GaAl₄P₅ (P2₁)
functional: r²SCAN
volume: 21 Å³ per atom

BaSnAs2 (I-42d)
functional: r2SCAN+rVV10
volume: 31 Å³ per atom

NbSe₂Br₂ (P-1)
functional: r2SCAN+rVV10
volume: 26 Å³ per atom
experimental value: volume = 26.08 Å³/atom (diffraction)

Ti₃B₁₆O₆N₁₆ (P-3)
functional: r²SCAN
volume: 10 Å³ per atom

ScZrGe2 (I41md)
functional: r2SCAN+rVV10
volume: 19 Å³ per atom

CaSbBO₅ (C2/c)
functional: r²SCAN
volume: 11 Å³ per atom

LaPtGa₂ (Cmcm)
functional: r²SCAN
volume: 21 Å³ per atom

stibioclaudetite (SbAsO3) (P21/c)
functional: r2SCAN+rVV10
volume: 16 Å³ per atom
experimental value: volume = 16.22 Å³/atom (diffraction)